{"formula": "2H-MoTe2", "sg": "P63/mmc", "case": "+4.5% biaxial strain in the (0001) plane, other dimensions held", "xc": "rev-vdW-DF2", "E(ε) − E(0) [meV per atom]": 45.12, "mean biaxial stress (tension positive) [GPa]": 5.892}
{"formula": "TiO₂", "sg": "No. 141", "case": "in the HfO₂ lattice", "xc": "GW (G0W0@PBE)", "calculated band gap Eg [eV]": 2.99, "observed": "unstrained TiO2 (phase not stated): band gap 3.2 eV"}
{"formula": "beta-GaN", "xc": "LDA", "bulk modulus K [GPa]": 202, "observed": "GaN (hexagonal, P63mc): bulk modulus 188 GPa"}
{"formula": "GeSi₂O₆", "sg": "No. 21", "case": "P = 9 GPa", "xc": "PW91", "electron effective mass m* [m₀]": 0.57}
{"formula": "Hf3ZrO8", "sg": "P1", "case": "-1.5% biaxial strain in the (001) plane", "xc": "SCAN", "remark": "doubtful", "electron effective mass m* [m₀]": 1.64}
{"formula": "CrMn₃Ge₄", "sg": "No. 146", "case": "ε = -3.6% along [0001], all other strain components zero", "xc": "PET-OMat-S (machine-learned potential)", "E(ε) − E(0) [meV per atom]": 13.58, "axial stress under uniaxial loading (tensile positive) [GPa]": -8.600}
{"formula": "Ti4TaC5", "sg": "R-3m", "xc": "PBEsol", "remark": "doubtful: it includes the strain energy of another functional's geometry", "E_f [eV/atom]": -0.90}
{"formula": "wurtzite InAs", "sg": "No. 186", "case": "-2% uniaxial strain parallel to [11̄00]", "xc": "PBE", "remark": "without LO-TO splitting", "highest phonon wavenumber at q = 0 (without LO–TO splitting) [1/cm]": 204, "observed": "InAs (P63mc): highest zone-centre phonon 217.2 cm⁻¹ (nanostructure, 78 K, Raman scattering)"}
{"formula": "Li₂Cu₄BiAsO₈", "sg": "No. 99", "xc": "SevenNet-0 (machine-learned potential)", "lowest optical phonon frequency at Γ (imaginary shown as negative) [1/cm]": 82.85}
{"formula": "rock salt ZnO", "case": "biaxially strained by +1% in the (001) plane, cell otherwise fixed", "xc": "HSE06", "calculated band gap Eg [eV]": 2.57, "observed": "unstrained ZnO (wurtzite, P63mc): band gap 3.37 eV"}
{"formula": "BiSbS₃", "sg": "No. 8", "case": "in the BiSbSe₃ lattice", "xc": "LDA", "calculated band gap Eg [eV]": 0.46}
{"formula": "Cd₄Pb₂S₅Te", "sg": "No. 156", "xc": "revPBE", "E_f [eV/atom]": -0.55}
{"formula": "ZrTaSi₄", "sg": "No. 22", "xc": "PET-OMat-S (machine-learned potential)", "volume [Å³/atom]": 15.6}
{"formula": "B4 MgSe", "xc": "PBEsol", "remark": "without LO-TO splitting", "highest phonon wavenumber at q = 0 (without LO–TO splitting) [1/cm]": 289}
{"formula": "In₃GaS₄", "sg": "No. 156", "xc": "MACE-MPA-0+D3(BJ) (machine-learned potential)", "remark": "without LO-TO splitting", "highest phonon wavenumber at q = 0 (without LO–TO splitting) [1/cm]": 311}
{"formula": "Eu₂RhHg₂Ge₅", "sg": "No. 72", "xc": "PBE+U", "maximum atom-resolved spin moment [Bohr magnetons]": 6.740}